Calculated properties

crystal & symmetry & case & experiment & functional & remark & result \\
\hline
Ru$_{2}$NbN$_{2}$ & R3m, no. 160 & - & - & GGA-PBE & doubtful: the cell's symmetry or starting geometry may have kept it from a lower structure & V/N 12.0 A^3/atom \\
CaCu5-type LaCo$_{5}$ & - & - & saturation moment per atom = 1.21 μB & rSCAN & - & net magnetic moment μ 1.31 μB/atom \\
KAlZr$_{2}$O$_{6}$ & Amm2, no. 38 & - & - & GGA-PBEsol & - & lattice parameter a 7.247 Å; b-axis length 5.680 Å; lattice constant c 8.748 Å; density 3.177 g/cm3; nearest-neighbor distance averaged over all atoms 1.962 Å \\
gallium phosphide & I4mm, no. 107 & external pressure of 1.5 GPa & - & LDA (VWN) & - & density of states at the Fermi energy 0.406 states/eV per atom; mean Fermi velocity ⟨v$_{F}$⟩ 7.931 10⁵ m/s \\
MgSc$_{2}$GeO$_{6}$ & P2$_{1}$/c, no. 14 & external pressure of 5 GPa & - & MACE-MPA-0 (machine-learned potential) & - & V/N 10.0 A^3/atom \\
tetragonal barium titanate & - & - & volume = 12.86 Å³/atom (diffraction) & GGA-PBEsol & - & V/N 12.8 A^3/atom \\
CsH$_{2}$SbO$_{4}$ & P2$_{1}$, no. 4 & under biaxial strain of -2.25% in the (001) plane, other dimensions fixed & - & GGA-PBE & - & electron band mass 0.61 m_e \\
rhombohedral lanthanum aluminate & R-3c, no. 167 & uniaxial [1-100] strain of +2.4% & - & GGA-PBE & - & strain energy per atom 5.519 meV/atom; σ (uniaxial, tension positive) 6.710 GPa \\
InGa2Al3N6 & Cm & +1% uniaxial strain along [001] & - & GLLB-SC & - & calculated minimum direct energy gap 3.333 eV \\
NaHZr$_{2}$O$_{5}$ & Cm, no. 8 & - & - & SCAN & - & calculated bandgap 3.23 eV \\
Ga2Al3P3As2 & Cm & -1.5% biaxial strain in the (100) plane & - & SevenNet-0 (machine-learned potential) & - & strain energy per atom 4.011 meV/atom; average in-plane stress (σ$_{xx}$ + σ$_{yy}$)/2 (tensile > 0) -1.967 GPa \\
CdHgSe$_{2}$ & R3m, no. 160 & - & - & revPBE+D3 & - & enthalpy of formation -0.40 eV per atom \\
CuGaCl4 & P2/m & - & CuGaCl4 (P-42c): volume = 24.90 Å³/atom (288 K, diffraction) & PBE+D3(BJ) & - & V/N 21.1 A^3/atom \\
In$_{2}$AlAs$_{3}$ & I-4m2, no. 119 & -2.4% isotropic strain within the (110) plane & - & GGA-PBE & - & lattice parameter a 4.262 Å; lattice constant c 17.68 Å; density 4.984 g/cm3; nearest-neighbor distance averaged over all atoms 2.566 Å; distance from indium to the closest atom in its first coordination shell 2.635 Å; longest In–neighbour distance in the first coordination sphere 2.645 Å \\
Ta$_{2}$ZnSn & Pmmm, no. 47 & - & - & SCAN & doubtful & mean Fermi velocity ⟨v$_{F}$⟩ 4.723 10⁵ m/s \\
Ta2WMoP4 & P3m1 & - & - & SevenNet-l3i5 (machine-learned potential) & - & polycrystalline shear modulus in the Voigt-Reuss-Hill approximation 101.0 GPa; VRH Young's modulus 263.1 GPa; elastic stiffness coefficient c$_{11}$ 286.8 GPa; elastic stiffness coefficient c$_{12}$ 144.0 GPa; elastic stiffness coefficient c$_{13}$ 188.1 GPa; elastic stiffness coefficient c$_{33}$ 464.1 GPa \\
Ti$_{2}$CN & P4/mmm, no. 123 & uniaxial [100] strain of -1% & - & PET-OMat-S (machine-learned potential) & - & V/N 9.8 A^3/atom \\
Fe4NiBi2 & I4/mcm & - & - & GGA-PBE & - & maximum site-projected spin moment 2.650 μ_B \\
rock-salt AgCl & Fm-3m & started as P21/m & volume = 21.33 Å³/atom (diffraction) & WC & - & V/N 20.3 A^3/atom \\
γ-LiV$_{2}$O$_{5}$ & - & - & - & GGA-PBEsol & - & net magnetic moment μ 0.12 μB/atom \\
zinc metasilicate & Imm2, no. 44 & under biaxial strain of +2% in the (010) plane, other dimensions fixed & - & GGA-PBEsol & - & hole conductivity effective mass (directional harmonic mean) 0.944 m_e; average in-plane stress (σ$_{xx}$ + σ$_{yy}$)/2 (tensile > 0) 10.85 GPa \\
TiNiAl & Amm2, no. 38 & uniaxial [010] strain of +1% & - & LDA & - & V/N 13.3 A^3/atom \\
Dy$_{2}$VAu$_{2}$ & P4/mbm, no. 127 & - & - & GGA-PBE & 4f levels left out & calculated gap between occupied and unoccupied bands at the sampled k-points (may overestimate the band gap, reported as 0 below 0.1 eV) 0.00 eV \\
Sr$_{2}$InVO$_{6}$ & Fm-3m, no. 225 & - & - & GLLB-SC & doubtful & hole conductivity effective mass (directional harmonic mean) 1.544 m_e \\
Fe$_{20}$Zn$_{2}$AlC$_{6}$ & Fm-3m, no. 225 & - & - & GGA-PBE & - & net magnetic moment μ 1.30 μB/atom \\
ω-Zr & P6/mmm & - & Zr (Im-3m): volume = 23.72 Å³/atom (diffraction) & MEAM (force field) & - & V/N 23.4 A^3/atom \\
MnBiTe$_{3}$ & C2/m, no. 12 & +1.5% [001]/[010] shear strain & - & rev-vdW-DF2 & - & maximum site-projected spin moment 2.919 μ_B; strain energy per atom 0.008 meV/atom; shear stress 0.002 GPa \\
ZrTa$_{2}$Nb$_{3}$N$_{6}$ & C2/m, no. 12 & external pressure of 8 GPa & - & PET-MAD-S 1.6 (machine-learned potential) & - & V/N 10.7 A^3/atom \\
Ga7SbAs8 & Pm & - & - & GGA-PBEsol & - & DOS within ~0.4 eV of E$_{F}$ 0.195 states/eV per atom \\
Ni$_{4}$GeSi$_{3}$ & R3, no. 146 & under biaxial strain of -1.5% in the (11-20) plane, other dimensions fixed & - & r²SCAN & - & DOS within ~0.2 eV of E$_{F}$ 0.301 states/eV per atom; strain energy per atom 7.024 meV/atom; average in-plane stress (σ$_{xx}$ + σ$_{yy}$)/2 (tensile > 0) -6.747 GPa \\
GeSiCSn & Pmn21 & -1.5% uniaxial strain along [100] & - & SevenNet-l3i5 (machine-learned potential) & - & V/N 17.2 A^3/atom \\
A15 Nb$_{3}$Si & Pm-3n, no. 223 & external pressure of 8 GPa & Nb3Si (Pm-3n) at ambient pressure: band gap = 0 eV (a metal, no gap) & rSCAN & - & calculated bandgap 0.00 eV \\